With HSE06, we obtain for NbMoRu (space group P4/nmm) (remark: without LO-TO splitting) a highest Γ-point phonon frequency of 304 1/cm.
With LDA, we obtain for CaO2 (space group Cmcm) (remark: doubtful: it relaxed to a cell whose proportions differ from the given one's by over 8%; without LO-TO splitting) a highest Γ-point phonon frequency of 894 1/cm.
Calculations on B2 NiMn (uniaxial strain ∥ [110]: +1.6%) with HSE06 (remark: without LO-TO splitting) yield a highest Γ-point phonon frequency of 260 1/cm.
Calculations on WTa2Al (space group P42/mmc) with PET-OMAD-S (machine-learned potential) (remark: without LO-TO splitting) yield a highest Γ-point phonon frequency of 317 1/cm.
With SevenNet-0 (machine-learned potential), we obtain for SrPb2F6 (space group Immm) (remark: without LO-TO splitting) a highest Γ-point phonon frequency of 301 1/cm.
Calculations on BaVN2 (space group P4/nmm) with SevenNet-0 (machine-learned potential) (remark: without LO-TO splitting) yield a highest Γ-point phonon frequency of 700 1/cm.
Calculations on YGaF6 (space group Fm-3m) (-2% (001) biaxial strain) with r2SCAN (remark: without LO-TO splitting) yield a highest Γ-point phonon frequency of 700 1/cm.
Calculations on SnSi4C (space group Imm2) with r2SCAN (remark: without LO-TO splitting) yield a highest Γ-point phonon frequency of 557 1/cm.
With MACE-MPA-0 (machine-learned potential), we obtain for Ti2W3C5 (space group Amm2) (remark: without LO-TO splitting) a highest Γ-point phonon frequency of 625 1/cm.
Experiment gives unstrained ZnTe (zinc blende, F-43m) a highest zone-centre phonon of 177 cm⁻¹ (single crystal, 300 K, off-resonance Raman). Calculations on ZnTe (space group P6422) (+1.2% (11-20) biaxial strain) with bond-order (force field) (remark: doubtful: it relaxed to a cell whose proportions differ from the given one's by over 8%; without LO-TO splitting) yield a highest Γ-point phonon frequency of 248 1/cm.
Calculations on ordered CdSe0.5Te0.5 (space group Pmm2) with PBEsol (remark: without LO-TO splitting) yield a highest Γ-point phonon frequency of 182 1/cm.
With PET-OMat-S (machine-learned potential), we obtain for Ba2Cu2CoO2S2 (space group I4/mmm) (at 3 GPa) (remark: doubtful: it relaxed to a cell whose proportions differ from the given one's by over 8%; without LO-TO splitting) a highest Γ-point phonon frequency of 453 1/cm.
With r2SCAN, we obtain for Cs2LiRhF6 (space group P-3m1) (remark: without LO-TO splitting) a highest Γ-point phonon frequency of 550 1/cm.
Calculations on ordered K2Te0.5Se0.5 (space group P4/mmm) with PBEsol (remark: without LO-TO splitting) yield a highest Γ-point phonon frequency of 145 1/cm.
Calculations on TiSnTaS6 (space group P3m1) with r²SCAN+rVV10 (remark: without LO-TO splitting) yield a highest Γ-point phonon frequency of 391 1/cm.
With PBEsol, we obtain for Y2O2Te (space group I4/mmm) (remark: without LO-TO splitting) a highest Γ-point phonon frequency of 518 1/cm.
Calculations on Ba2Ag2SeTeH2 (space group P4mm) (at the lattice parameters of Ba2Ag2SeTeF2) with HSE06 (remark: without LO-TO splitting) yield a highest Γ-point phonon frequency of 801 1/cm.
Calculations on Ba2SrMn2O8 (space group R-3m) (+1.5% (0001) biaxial strain) with HSE06 (remark: without LO-TO splitting) yield a highest Γ-point phonon frequency of 895 1/cm.
With r2SCAN, we obtain for ordered SrNiSi2.5Ge0.5 (space group Amm2) (at p = 6 GPa) (remark: without LO-TO splitting) a highest Γ-point phonon frequency of 380 1/cm.
With SevenNet-0 (machine-learned potential), we obtain for NiAg2In4 (space group R-3m) (remark: without LO-TO splitting) a highest Γ-point phonon frequency of 174 1/cm.
Calculations on AcHgO6I (space group P312) with MACE-MPA-0 (machine-learned potential) (remark: without LO-TO splitting) yield a highest Γ-point phonon frequency of 653 1/cm.
Calculations on BaMg2As2 (space group I4/mmm) with PBEsol (remark: without LO-TO splitting) yield a highest Γ-point phonon frequency of 304 1/cm.
With HSEsol, we obtain for Y2Cu2Ga (space group Cmmm) (remark: without LO-TO splitting) a highest Γ-point phonon frequency of 210 1/cm.
With r2SCAN, we obtain for SrMgAg2In2 (space group P-3m1) (sheared by +4.5% between the [1-100] and [0001] axes) (remark: without LO-TO splitting) a highest Γ-point phonon frequency of 195 1/cm.